DFT results

Experimentally, undoped Cd4GeSe6 (Cc) has a band gap of 1.77 eV (single crystal, direct, photocurrent quantum yield spectra). In_Cd (site 2 of 4) in monoclinic Cd4GeSe6 (Cc) (substituted fraction x = 1/16) was studied in hybrid DFT (HSE06), where its computed maximum gap around the Fermi energy equals 1.323 eV and its computed HOMO-LUMO gap equals 0.000 eV.
Within TASK, Si_Ge in monoclinic ordered LiSn0.5Ge0.5S2 (Cm) (substituted fraction x = 1/4) is found to have a computed maximum gap around the Fermi energy of 2.914 eV and a computed HOMO-LUMO gap of 2.914 eV.
When undoped Cd0.8Zn0.2Te (alloy, F-43m) is measured, the band gap is 1.57 eV (300 K, optical transmission cut-on). Within hybrid DFT (HSE06), neutral v_Te (site 1 of 5) in monoclinic ordered Cd0.8Zn0.2Te (Cm) (30 atoms/cell) is found to have a computed maximum gap around the Fermi energy of 1.813 eV and a computed HOMO-LUMO gap of 1.813 eV.
La_Gd in monoclinic GdP5 (P21/m) (substituted fraction x = 1/6) was studied in r2SCANh, where its computed maximum gap around the Fermi energy equals 0.645 eV, its computed HOMO-LUMO gap equals 0.645 eV, its net μ_spin per cell equals 35 μ_B and its largest on-site spin moment equals 7.089 μ_B.
Within DD-RSH-CAM, neutral Al_Na in orthorhombic NaAlP2S6 (Fdd2) (40 atoms/cell) (remark: doubtful) is found to have a computed maximum gap around the Fermi energy of 2.492 eV.
Within r2SCAN+rVV10, Sr2CaPbS4 (P2/m) is found to have a computed maximum gap around the Fermi energy of 2.619 eV and a computed HOMO-LUMO gap of 2.619 eV.
A neutral N-on-Ag antisite defect in AgCN$_4$H$_4$ (P$\bar{1}$) (40-atom simulation cell) was studied in B3PW91 (remark: doubtful), where its computed maximum gap around the Fermi energy equals 1.986 eV.
Within HSE06+D3(BJ), a neutral Zr interstitial in Hf3ZrS4Se4 (P2/m) (24-atom cell) is found to have a computed maximum gap around the Fermi energy of 0.280 eV and a computed HOMO-LUMO gap of 0.000 eV.
N substituting for O (site 2 of 4) in Ba2MnO3 (C2/c) (1 in 12) was studied in hybrid DFT (HSE06) (remark: not the ground state), where its computed maximum gap around the Fermi energy equals 1.828 eV, its computed HOMO-LUMO gap equals 1.828 eV, its net μ_spin per cell equals 19 μ_B and its largest on-site spin moment equals 4.120 μ_B.
As measured, undoped CuInSe2 (I-42d) has a band gap of 1.03 eV. Within revPBE0, Gd_In in chalcopyrite copper indium selenide (I-42d) (substituted fraction x = 1/8) is found to have a computed maximum gap around the Fermi energy of 1.584 eV, a computed HOMO-LUMO gap of 1.584 eV, a net μ_spin per cell of 7 μ_B and a largest on-site spin moment of 6.890 μ_B.
Within DFT (r2SCAN), vanadium substituting for Pt (site 1 of 2) in a sheet of TiSnPt2Se8 (substituted fraction x = 1/6) is found to have a computed maximum gap around the Fermi energy of 0.597 eV and a computed HOMO-LUMO gap of 0.597 eV.
Within DD-r2SCANH, neutral v_O (site 2 of 3) in orthorhombic HfSn3O8 (Immm) (24 atoms/cell) is found to have a computed maximum gap around the Fermi energy of 3.101 eV and a computed HOMO-LUMO gap of 3.101 eV.
Within hybrid DFT (HSE06), InGa2AlP4 (Pmm2) is found to have a computed maximum gap around the Fermi energy of 2.226 eV and a computed HOMO-LUMO gap of 2.226 eV.
Cl substituting for Br (5-fold site) in Na2FeBr4 (Cmmm) (25% Cl) was studied in M06-SX (remark: doubtful: the run may have ended in a false, metastable or unconverged electronic or spin state), where its computed maximum gap around the Fermi energy equals 4.142 eV and its computed HOMO-LUMO gap equals 4.142 eV.
Within vdW-DF3-opt1, Si_Ga (6-fold site) in monoclinic YSc5Ga2N8 (Cm) (substituted fraction x = 1/6) is found to have a computed maximum gap around the Fermi energy of 0.629 eV and a computed HOMO-LUMO gap of 0.000 eV.
Measurements on undoped BaTiO3 (P4mm) find a band gap of 3.1 eV (powder, diffuse reflectance). Li substituting for Ti (site 1 of 2) in BaTiO3 (C2221) (1 in 6) was studied in DFT (PBEsol), where its computed maximum gap around the Fermi energy equals 2.084 eV and its computed HOMO-LUMO gap equals 0.000 eV.
Within hybrid DFT (HSE06), Br_Se (next to 3 Ag and 1 Cr) in monoclinic SrAgCrSe3 (P21/m) (8.33% Br substitution) (remark: doubtful) is found to have a computed maximum gap around the Fermi energy of 0.925 eV.
rhombohedral K3ScCl6 (R-3) was studied in hybrid DFT (HSE06), where its computed maximum gap around the Fermi energy equals 5.848 eV and its computed HOMO-LUMO gap equals 5.848 eV.
Within hybrid DFT (HSE06), neutral H_i in trigonal KMnSbCl6 (P312) (27 atoms/cell) is found to have a computed maximum gap around the Fermi energy of 3.472 eV, a computed HOMO-LUMO gap of 3.472 eV, a net μ_spin per cell of 14 μ_B and a largest on-site spin moment of 4.571 μ_B.
As measured, LiTaO3 (R3c) has a band gap of 4.7 eV. Within HSEsol, ferroelectric LiTaO3 (R3c) is found to have a computed maximum gap around the Fermi energy of 5.359 eV and a computed HOMO-LUMO gap of 5.359 eV.
monoclinic ordered Sn0.5Ge0.5S0.375Se0.625 (Pm) was studied in DFT (LDA), where its computed maximum gap around the Fermi energy equals 0.778 eV and its computed HOMO-LUMO gap equals 0.778 eV.
Within AM05, monoclinic Sr4BiBr5 (C2/m) is found to have a computed maximum gap around the Fermi energy of 1.638 eV and a computed HOMO-LUMO gap of 1.638 eV.
Within LAK, Se_O (next to 4 La) in monoclinic La3AgO6 (P2/m) (16.7% Se substitution) is found to have a computed maximum gap around the Fermi energy of 2.346 eV and a computed HOMO-LUMO gap of 0.000 eV.
In the lab, GaS (3-layer polytype, R-3m) shows a band gap of 2.55 eV (film, room-temperature photoluminescence). Within HSE06+D3(BJ), rhombohedral gallium monosulfide (GaS) (R-3m) is found to have a computed maximum gap around the Fermi energy of 2.449 eV and a computed HOMO-LUMO gap of 2.449 eV.